Simulation summary

CdZnTe<sub>2</sub> [R-3m, rhombohedral]; DFT (PBEsol); volume 24.8 Å³/atom
RbAgO [I4/mmm, tetragonal], -1% (001) biaxial strain; DFT (PBEsol); volume 23.5 Å³/atom; vs experiment: unstrained RbAgO (I4/mmm): volume = 23.74 Å³/atom (diffraction)
AgLiSb<sub>2</sub>F<sub>12</sub> [R-3m, rhombohedral], at a pressure of 5 GPa; DFT (PBEsol); volume 15.5 Å³/atom
ZrSnSe<sub>4</sub> [P-3m1, trigonal]; PET-OMat-S+D3(BJ) (machine-learned potential); volume 25.1 Å³/atom
Co<sub>3</sub>NiCu<sub>3</sub>Zn [P-6m2, hexagonal], at a pressure of 8 GPa; DFT (PBEsol); volume 10.7 Å³/atom
rocksalt hafnium carbide, -1% (110) biaxial strain; PET-MAD-S 1.6 (machine-learned potential); volume 12.3 Å³/atom
rhombohedral FeF3 [R-3c]; r2SCAN meta-GGA (remark: not the ground state); volume 12.2 Å³/atom; vs experiment: volume = 12.98 Å³/atom (diffraction)
titanium dioxide(B), +0.8% (001) biaxial strain; DFT (PBEsol); volume 11.9 Å³/atom; vs experiment: unstrained TiO2 (P42/mnm): volume = 10.39 Å³/atom (300 K, diffraction)